orthorhombic Nb$_5$Ir [Cmmm]
functional: r2SCAN meta-GGA
volume per atom: 17.2 Å^3/atom

tetragonal SrAg$_8$Zn$_4$ [I4/mmm]
functional: r2SCAN meta-GGA
volume per atom: 17.8 Å^3/atom

Ce2HfNbN5 [Cmc21]
functional: r2SCAN meta-GGA
volume per atom: 13.8 Å^3/atom

ScPt5P [P4/mmm]
functional: r2SCAN meta-GGA
volume per atom: 15.5 Å^3/atom

monoclinic Fe$_7$Ni$_3$ [C2/m]
functional: r2SCAN meta-GGA
volume per atom: 11.5 Å^3/atom

triclinic C$_{12}$H$_{10}$Br$_3$N$_2$Sb [P$\bar{1}$]
functional: r²SCAN+rVV10
volume per atom: 12.8 Å^3/atom

orthorhombic Sr$_2$ZnSbAs [Cmc2$_1$]
functional: r²SCAN+rVV10
volume per atom: 29.2 Å^3/atom

rhombohedral MnP$_2$S$_6$ [R3]
functional: r²SCAN+rVV10
volume per atom: 20.9 Å^3/atom

tetragonal YbCoGa$_5$ [P4/mmm]
functional: r2SCAN meta-GGA
volume per atom: 16.5 Å^3/atom
experiment: volume 16.87 Å³/atom (298 K, diffraction)

trigonal CsCaTmCl$_6$ [P312]
functional: r²SCAN+rVV10
volume per atom: 34.8 Å^3/atom

monoclinic LiMn$_5$I$_{12}$ [C2/m]
functional: r²SCAN+U+rVV10
volume per atom: 33.5 Å^3/atom

tetragonal Sr$_2$CaAg$_3$Bi$_4$ [P$\bar{4}$m2]
functional: r²SCAN+rVV10
volume per atom: 29.6 Å^3/atom

orthorhombic LaYPdGa [Amm2]
functional: r2SCAN meta-GGA
volume per atom: 25.1 Å^3/atom

La2NiIr3Si4 [P-4m2]
functional: r2SCAN meta-GGA
volume per atom: 17.4 Å^3/atom

hexagonal VRh$_3$ [P6$_3$/mmc]
functional: r2SCAN meta-GGA
volume per atom: 13.4 Å^3/atom
experiment: VRh3 (Pm-3m): volume 13.66 Å³/atom (diffraction)

tetragonal CrMnAu$_2$ [I$\bar{4}$m2]
functional: r2SCAN meta-GGA
volume per atom: 16.1 Å^3/atom

cubic Mo$_3$Ni$_2$N [P4$_1$32]
functional: r2SCAN meta-GGA
volume per atom: 12.0 Å^3/atom
experiment: volume 12.17 Å³/atom (diffraction)

monoclinic B$_2$TeO$_5$ [C2/c]
functional: r²SCAN+rVV10
volume per atom: 13.0 Å^3/atom

trigonal LiYMgCl$_6$ [P$\bar{3}$1c]
functional: r2SCAN meta-GGA
volume per atom: 23.8 Å^3/atom

cubic Cs$_2$AgEuCl$_6$ [Fm$\bar{3}$m]
functional: r²SCAN+rVV10
volume per atom: 30.5 Å^3/atom

tetragonal BaIr$_4$Sn$_6$ [I$\bar{4}$2m]
functional: r2SCAN meta-GGA
volume per atom: 22.3 Å^3/atom

HfRhGe [P-62m]
functional: r2SCAN meta-GGA
volume per atom: 16.3 Å^3/atom

monoclinic Cu$_7$Au$_3$Al$_4$ [C2/m]
functional: r2SCAN meta-GGA
volume per atom: 13.8 Å^3/atom

C18H24K2O8S2 [P-1]
functional: r²SCAN+rVV10
volume per atom: 9.6 Å^3/atom